Computed values

| Compound | Space group | Case | experiment | Method | Remark | Cell volume per atom [Å³ per atom] |
|---|---|---|---|---|---|---|
| Li₅BiO | F4̄3m | - | - | PET-OMat-S (machine-learned potential) | - | 18 |
| Cs₂ClBr | P4/mmm | - | - | DFT-r2SCAN | - | 38 |
| Ag2MnGeS4 | I-42m | - | - | DFT-PBEsol | not the ground state | 18 |
| Cr3Os | Pm-3n | - | volume 12.85 Å³/atom (diffraction) | DFT-PBE | - | 12 |
| InGa₂AlSb₄ | Cm | P = 3 GPa | - | PET-OMat-S (machine-learned potential) | - | 30 |
| B4 zinc oxide | - | - | volume 11.80 Å³/atom (diffraction) | rigid-ion Morse (force field) | - | 12 |
| ZrTi₃Si₈ | Amm2 | [010] axis strained uniaxially by -0.8% | - | PET-MAD-S 1.6 (machine-learned potential) | - | 15 |
| PbBi₂TiO₆ | R3 | - | - | MACE-MPA-0+D3(BJ) (machine-learned potential) | - | 15 |
| Ga₅AlAs₆ | P3m1 | - | - | DFT-PBE | - | 24 |
| InGa₂As₃ | P3m1 | - | - | GFN1-xTB (tight binding) | - | 25 |
| CoMn | C2/m | - | - | PET-OMat-S (machine-learned potential) | - | 11 |
| orthorhombic barium orthosilicate | Pnma | P = 8 GPa | Ba2SiO4 (Pnma) at ambient pressure: volume 15.84 Å³/atom (diffraction) | rigid-ion Morse (force field) | - | 15 |
| Ge₂STe | Pm | - | - | DFT-PBE | - | 27 |
| InGaAlSb₃ | Pmm2 | - | - | PET-OMat-S (machine-learned potential) | - | 32 |
| TaCl2I2 | Immm | - | - | PET-OMat-S+D3(BJ) (machine-learned potential) | - | 30 |
| ZnSnO₂ | Pm | ε_biax = +0.75% in the (001) plane | - | SevenNet-0 (machine-learned potential) | - | 16 |
| KInSe₂ | I4̄2d | - | KInSe2 (C2/c): volume 31.17 Å³/atom (diffraction) | PET-OMat-S (machine-learned potential) | - | 35 |
| FeGa3 | P42/mnm | +1% biaxial strain in the (001) plane | unstrained FeGa3 (P42/mnm): volume 16.12 Å³/atom (diffraction) | DFT-r2SCAN | - | 16 |
| lithium manganese phosphate | R3̄ | - | LiMnPO4 (Pnma): volume 10.81 Å³/atom (diffraction) | PET-OMat-S (machine-learned potential) | not the ground state | 12 |
| Ti₂TaMo₃ | Cmmm | ε_biax = +2% in the (001) plane | - | DFT-PBEsol | - | 16 |
| Cs₂PbSnI₆ | Pmc2₁ | ε_biax = +0.75% in the (001) plane | - | DFT (LDA) | - | 41 |
| SiSn | P63mc | - | - | MACE-MPA-0 (machine-learned potential) | - | 27 |
| Hf2Zr3O10 | R-3m | - | - | SevenNet-0 (machine-learned potential) | - | 11 |
| In₂GaAlP₄ | Cm | ε_biax = -3% in the (001) plane | - | CHGNet 0.3.0 (machine-learned potential) | - | 23 |
| MoSTe | F4̄3m | - | - | DFT-PBE | - | 23 |
| InAlSe₃ | R3̄ | - | - | DFT-PBEsol | - | 23 |
| CuGaCl₄ | C2/m | - | CuGaCl4 (P-42c): volume 24.90 Å³/atom (288 K, diffraction) | MACE-MPA-0+D3(BJ) (machine-learned potential) | - | 22 |
| Si₂CGe | Cm | [100] axis strained uniaxially by +1% | - | DFT-PBE | - | 15 |
| Fe₃RhN | Pm3̄m | - | - | DFT-PBEsol | doubtful | 11 |
| TiTaC | R3m | - | - | MACE-MPA-0 (machine-learned potential) | - | 13 |
| Mg2HfGeO6 | R3 | - | - | AM05 | - | 11 |
| MgSnO₂ | P4mm | - | - | DFT (LDA) | - | 17 |